Q: What does Stillinger-Weber (force field) give for ordered Cd$_{0.25}$Hg$_{0.75}$Se$_{0.125}$S$_{0.125}$Te$_{0.75}$ (No. 160)?
A: The V/N is 31.8 Å³/atom.

Task: estimate the PET-OMAD-S (machine-learned potential) result for HfNbN$_2$ (No. 59).
Answer: V/N 10.9 Å³/atom

Q: What does GFN1-xTB (tight binding) give for Nb5TeSeS2 (Cm)?
A: The V/N is 17.2 Å³/atom.

Task: estimate the DFT-r2SCAN result for ordered HgTe$_{0.25}$S$_{0.75}$ (No. 215).
Answer: V/N 28.3 Å³/atom

Q: What does DFT-PBE give for CoNiSi$_4$ (No. 123)?
A: The V/N is 13.0 Å³/atom.

Task: estimate the DFT-PBE result for rock-salt CaO.
Answer: V/N 14.2 Å³/atom
Measurements on it find a volume of 13.92 Å³/atom (300 K, diffraction).

Q: What does DFT-PBEsol give for AgCuIn$_2$S$_4$ (No. 82)?
A: The V/N is 22.2 Å³/atom.

Q: What does SevenNet-l3i5 (machine-learned potential) give for NaBiS$_2$ (No. 141)?
A: The V/N is 24.0 Å³/atom.

Q: What does DFT (LDA) give for NaBiF4 (R-3m)?
A: The V/N is 14.0 Å³/atom.

Task: estimate the DFT-PBE result for ordered Hf$_{0.5}$Ti$_{0.5}$VO$_4$ (No. 71).
Answer: V/N 10.9 Å³/atom

Q: What does vdW-DF-C09 give for YNi2 (Fd-3m)?
A: The V/N is 14.5 Å³/atom.
Experiment gives YNi2 (Fd-3m) a volume of 15.43 Å³/atom (diffraction).

Q: What does DFT-r2SCAN give for HfSnO4 (I41/amd)?
A: The V/N is 12.9 Å³/atom.

Task: estimate the EAM (force field) result for CoPdNi (I4mm).
Answer: V/N 12.5 Å³/atom

Q: What does DFT-PBEsol give for ordered Zr$_{0.5}$Ti$_{0.5}$Si (No. 11)?
A: The V/N is 16.0 Å³/atom.

Task: estimate the MACE-MPA-0 (machine-learned potential) result for MnAs$_2$O$_6$ (No. 162).
Answer: V/N 11.1 Å³/atom

Task: estimate the DFT-PBEsol result for LaNiBP (No. 129).
Answer: V/N 16.0 Å³/atom

Q: What does PET-OMat-S (machine-learned potential) give for ordered CoNiAl$_{1.5}$In$_{0.5}$ (No. 107)?
A: The V/N is 12.8 Å³/atom.

Q: What does MACE-MPA-0+D3(BJ) (machine-learned potential) give for LiBiO$_3$ (No. 167)?
A: The V/N is 12.2 Å³/atom.

Q: What does SevenNet-l3i5 (machine-learned potential) give for RhCuF8 (Imm2)?
A: The V/N is 14.4 Å³/atom.

Q: What does r2SCAN+D3(BJ)-ATM give for MgZnAl4O8 (F-43m)?
A: The V/N is 9.4 Å³/atom.

Task: estimate the DFT-PBEsol result for HfZrCN (No. 160).
Answer: V/N 12.0 Å³/atom

Task: estimate the DFT-PBEsol result for TaWO$_4$ (No. 65).
Answer: V/N 11.3 Å³/atom

Q: What does DFT (LDA) give for WSSe (No. 160)?
A: The V/N is 18.3 Å³/atom.

Q: What does DFT-PBE give for ordered Cs$_{0.25}$Rb$_{0.75}$Cl$_{0.5}$Br$_{0.5}$ (No. 139)?
A: The V/N is 42.2 Å³/atom.